DFT results

compound; symmetry; system; method; volume [Å³/atom]; lab value
2H-YCuO2; P63/mmc; at 9 GPa; GGA-PBE; 14.6; -
NiAgCu2; I-4m2; +2.4% uniaxial strain along [110]; EAM (force field); 13.4; -
LiAuO; Fddd; at 15 GPa; PET-MAD-S 1.6 (machine-learned potential); 11.1; -
GaN; -; -; r2SCAN meta-GGA; 11.4; volume = 11.52 Å³/atom (diffraction)